lambda-MnO<sub>2</sub> / BEEF-vdW / volume: 11.2 Å³ per atom; vs observed: MnO2 (P42/mnm): volume 9.26 Å³/atom (diffraction)
Na3Li(SO4)2 [C2] / GGA-PBEsol / density: 2.19 g/cm³
KTi2F7 [I4/mmm] / r²SCAN / volume: 12.7 Å³ per atom
Li<sub>3</sub>Ni<sub>4</sub>Zn<sub>4</sub>Ga<sub>5</sub> [P-43m, cubic] / r²SCAN / formation energy: -0.25 eV per atom
TiSi<sub>2</sub>S<sub>4</sub>Br<sub>3</sub> [Imma, orthorhombic] / r²SCAN / formation energy: -1.01 eV per atom
BeB<sub>2</sub>C<sub>2</sub> [P-3m1, trigonal] / r²SCAN / magnetic moment: 0.00 μB per atom
SmO(OH) [P2<sub>1</sub>/m, monoclinic] / vdW-DF-cx (remark: 4f levels left out) / theoretical least direct gap: 4.03 eV
LaPd<sub>2</sub>Be [Cmcm, orthorhombic] / r²SCAN / formation energy: -0.65 eV per atom
CrB2 [P63/mmc] / GGA-PBE / bulk modulus: 267 GPa; vs observed: CrB2 (P6/mmm): bulk modulus 230 GPa (powder, high-pressure X-ray diffraction)
LaSbSe [P4/nmm, tetragonal] / r²SCAN+rVV10 / density: 6.75 g/cm³ / energy above competing phases: -120 meV/atom / cohesive energy: 5.02 eV/atom / states at Fermi level: 0.08 per eV per atom
Fe<sub>2</sub>SnS<sub>4</sub> [I4, tetragonal] / r²SCAN / density: 3.75 g/cm³ / energy above competing phases: 56 meV/atom / cohesive energy: 3.96 eV/atom; vs observed: Fe2SnS4 (tetragonal): density 4.32 g/cm³ (calculated from lattice parameters)
KPdCrF<sub>6</sub> [P-31c, trigonal] / r²SCAN+U / volume: 16.2 Å³ per atom
HfTa<sub>3</sub>Te<sub>6</sub> [Cm, monoclinic] / r²SCAN+rVV10 (remark: the magnetic order is undecided) / largest atomic moment: 0.24 μB / magnetisation: 0.00 T / size of the spin polarisation at Fermi level: 0.0 % / lead of parallel spins over the best other order: -1 meV per magnetic atom
Rb<sub>2</sub>VO<sub>3</sub> [Cmcm, orthorhombic], species: O2, start: crystal / r²SCAN+U (remark: the crystal is unstable) / energy given off on taking up O2: 8.37 eV per molecule
Hg<sub>2</sub>WMoF<sub>6</sub> [Fm-3m, cubic] / GGA-PBE / theoretical band gap: 0.94 eV
Cs<sub>2</sub>NiSe<sub>6</sub> [C2/m, monoclinic] / HSE / theoretical band gap: 1.27 eV
KVF<sub>3</sub> [C222<sub>1</sub>, orthorhombic] / r²SCAN+rVV10 / magnetic moment: 0.00 μB per atom
CdFe2S4 [P-421m] / r²SCAN / volume: 22.5 Å³ per atom
Cs<sub>3</sub>VCl<sub>6</sub> [P2<sub>1</sub>/c, monoclinic] / GGA-PBE / magnetic moment: 0.00 μB per atom
Mn<sub>2</sub>SiN<sub>3</sub> [Cc, monoclinic] / r²SCAN / formation energy: -0.81 eV per atom
Mn2O(SO4) [I41/amd] / r²SCAN+U / density: 3.73 g/cm³ / energy above competing phases: 56 meV/atom
zinc-blende AlP [F-43m, cubic], start: r²SCAN / G0W0@r²SCAN / least direct gap by G0W0 from r2SCAN: 4.50 eV / excess of the least direct gap over the band gap by G0W0 from r2SCAN: 1.77 eV; vs observed: smallest direct gap 3.56 eV (300 K)
TlHg2F3 [P4/nmm] / GGA-PBE / magnetic moment: 0.00 μB per atom
TlIrSe<sub>2</sub> [R-3m, rhombohedral] / r²SCAN / magnetic moment: 0.00 μB per atom
SrZn<sub>2</sub>Sn<sub>2</sub> [P2<sub>1</sub>/m, monoclinic] / r²SCAN / formation energy: -0.40 eV per atom
TaCo [Pm-3m, cubic] / r²SCAN / largest atomic moment: 1.69 μB / magnetisation: 0.74 T / size of the spin polarisation at Fermi level: 32 % / lead of parallel spins over the best other order: 27 meV per magnetic atom
pentlandite Co<sub>9</sub>S<sub>8</sub>, nonmagnetic calculation / r²SCAN+rVV10 / volume: 13.3 Å³ per atom; vs observed: Co9S8 (Fm-3m): volume 14.39 Å³/atom (diffraction)
TbRu2Ge2 [I4/mmm] / GGA-PBE / formation energy: -0.63 eV per atom
CsZnSb [P6<sub>3</sub>/mmc, hexagonal] / r²SCAN+rVV10 / shear modulus: 19 GPa / Young's modulus: 48 GPa
Sc<sub>6</sub>TeO<sub>12</sub> [R-3, rhombohedral] / r²SCAN / shear modulus: 85 GPa / Young's modulus: 220 GPa
GdMg<sub>5</sub>Rh<sub>4</sub> [P4/m, tetragonal] / r²SCAN / theoretical band gap: 0.00 eV
GaGe<sub>2</sub>Sb [Pmn2<sub>1</sub>, orthorhombic] / r²SCAN / density: 5.42 g/cm³ / energy above competing phases: 40 meV/atom / cohesive energy: 3.36 eV/atom